DFT results

Ir₄Mg₃Ge (Im3̄m) by r2SCAN → V/N 14.2 Å3/atom
L12 Ir₃Ti by r2SCAN → ρ_calc 18.16 g/cm3, decomposition energy (negative if stable) -109 meV/atom, E_coh per atom 7.30 eV/atom, DOS(E_F) 0.67 per eV per atom
Ti2TaRe (I4/mmm) by PBEsol → logarithmic average phonon frequency ω_log 19.1 meV, clean-limit London penetration depth 51 nm, clean-limit coherence length 37 nm, Fermi-surface variation of the superconducting energy gap Δ 32 %, product λ⟨ω²⟩ of EPC constant and mean square phonon frequency 359 meV²
MoCr₃Li₄O₈ (R3̄m) by r2SCAN+U → net magnetization 0.38 Bohr magnetons per atom
rock-salt barium sulfide (Fm3̄m) by r2SCAN → V/N 33.2 Å3/atom [expt.: volume = 32.58 Å³/atom (diffraction)]
Li6CaBr8 (Fm-3m) by r2SCAN, of the electrons alone, at long wavelengths → refr. index 1.780, birefringence 0.000
ZrPb₂S₄ (I4/mmm) by derived from perturbation theory for the dielectric response (r2SCAN) → largest principal refractive index 3.42, max. principal BEC of Zr 7.76 e
RaBe2N2 (I4/mcm) by HSE06 → computed bandgap energy 1.81 eV
PtHgSeS (P2₁) by r2SCAN+rVV10 → net magnetization 0.00 Bohr magnetons per atom
Mg₈Ca₁₃Te₇O₄₂ (R3) by r2SCAN → V/N 11.7 Å3/atom
ScCuCs₂Cl₆ (I4/mmm), spin polarization neglected by HSE06 → V/N 27.6 Å3/atom
Mg9Se8I2 (P-3m1) by r2SCAN+rVV10 → minimum optical phonon frequency at q = 0 18 cm^-1, frequency of the highest optical mode at the Γ point (LO–TO splitting included) 360 cm^-1, smallest eigenvalue of the total (electronic + ionic) static dielectric tensor 10.58
magnesium tetraboride (MgB₄) (Pnma) by r2SCAN → net magnetization 0.00 Bohr magnetons per atom
Cs3LuGe3O9 (Cmcm) by r2SCAN (remark: without LO-TO splitting) → highest-frequency Γ mode without LO–TO splitting 901 cm^-1
NaRbSiO₃ (P2₁) by r2SCAN → minimum principal piezoelectric strain coefficient for a field along the polar axis -6.4 pC/N, maximum shear-mode piezoelectric charge coefficient 10.5 pC/N, k²_max (thickness-shear mode) 3.5 %
Al₂GaLi₃O₆ (C2/m) by HSE06 → computed minimum vertical gap between the valence and conduction bands 7.46 eV
Al₂Ba₂GeSi (P6̄m2) by isotropic Eliashberg theory in PBEsol → superconducting critical temperature T_c from the isotropic Eliashberg equations 6.9 K
Nb₂N₃ (P4̄m2) by isotropic Eliashberg theory in PBEsol → superconducting critical temperature T_c from the isotropic Eliashberg equations 4.7 K
NbKS₂ (P6₃/mmc) by r2SCAN → electron effective mass for density of states calculations 4.09 mₑ, lightest principal electron mass 0.68 mₑ, heaviest principal electron mass 0.99 mₑ, energy separation to the next conduction band at the CBM 0.51 eV, density of states effective mass of holes m_dh 0.55 mₑ, hole effective mass in the lightest direction 0.42 mₑ
Re₂Bi₄O₁₃ (Pc) by DD-r2SCANH with spin-orbit coupling → computed bandgap energy 4.62 eV
NbCuLi₂S₄ (P4̄2m) by r2SCAN → ρ_calc 2.46 g/cm3, decomposition energy (negative if stable) 30 meV/atom, E_coh per atom 4.27 eV/atom
NbC₂O₄ (P1̄) by r2SCAN+rVV10 → V/N 14.3 Å3/atom
SrLi₄N₂ (Pmmm) by r2SCAN → V/N 13.9 Å3/atom
Y2CoRuI (P63mc) by r2SCAN+rVV10 (remark: the magnetic order is undecided) → net magnetization 0.38 Bohr magnetons per atom
USc₂O₅F₂ (P4/mmm) by HSE06 → computed minimum vertical gap between the valence and conduction bands 3.84 eV
Be₂SrAs₂ (P3̄m1), temperature: 300, grain: 50 by Boltzmann equation in PET-MAD, on a structure that the potential relaxed and DFT didn't → ratio of coherences' conductivity κ_C to total lattice thermal conductivity at 300 K (Boltzmann equation, machine-learned force field) 1 %, 4-phonon scattering normalised by total scattering for heat-transporting modes at 300 K (phonon Boltzmann equation, MLFF) 14 %, mean free path above which phonons carry half of the heat at 300 K (Boltzmann transport, machine-learned potential) 42.3 nm, orientationally averaged lattice thermal conductivity κ_lat with grain-boundary scattering (d = 50 nm, T = 300 K, ML potential, BTE) 9.44 W/(m·K)
ErOI (P4/nmm), temperature: 300 by Boltzmann equation in PET-OMat, on a structure that the potential relaxed and DFT didn't → ratio of coherences' conductivity κ_C to total lattice thermal conductivity at 300 K (Boltzmann equation, machine-learned force field) 2 %, 4-phonon scattering normalised by total scattering for heat-transporting modes at 300 K (phonon Boltzmann equation, MLFF) 11 %, mean free path above which phonons carry half of the heat at 300 K (Boltzmann transport, machine-learned potential) 8.7 nm
KAuCd4As2 (R-3m) by PBE → ρ_calc 6.36 g/cm3, decomposition energy (negative if stable) -9 meV/atom, E_coh per atom 1.88 eV/atom, DOS(E_F) 0.12 per eV per atom
AuYGe (P6₃mc) by r2SCAN, from the Fermi surface → average plasma frequency ω_p 1.20 eV
SiAsH (P3m1) by r2SCAN+rVV10 → V/N 19.3 Å3/atom
Pr₃LiNa₂Cl₁₂ (P1) by r2SCAN+rVV10 → V/N 23.1 Å3/atom
SnPbI₄ (P2₁/m) by HSE06 → computed bandgap energy 2.00 eV